Computed values

When Zr2Ga [I4/mcm] is calculated with r²SCAN, the ΔEf is -0.53 eV/atom. In the lab, it shows a formation enthalpy of -160 kJ/mol (give or take 0.022, by direct synthesis calorimetry).
When ordered GaI0.5Br0.5 [P-1, No. 2] is calculated with r2SCAN+D4, the closest approach in energy of the top valence band to the next lower band around the VBM is 1.80 eV, the lowest hole effective mass in any crystal direction is 0.08 m0, the highest hole effective mass in any crystal direction is 2.27 m0, the energy separation between the highest and second-highest valence bands at the VBM k-point is 1.90 eV, the avg. intralayer hole eff. mass is 0.15 m0 and the abs(Ec↑ − Ec↓) is 0.00 eV.
We ran r2SCAN+rVV10, for the best-conducting or the mean polarisation on In2NbS2 [R3m, No. 160] and found that its energy ħω_pl of the lowest plasma resonance (highest-conductivity or mean polarisation) is 4.17 eV.
When Be2Os(CN)6 [Immm] is calculated with r²SCAN, the D_calc is 2.15 g/cm^3, the energy above the convex hull of competing phases is 130 meV per atom and the cohesive energy (E_coh) is 6.20 eV/atom.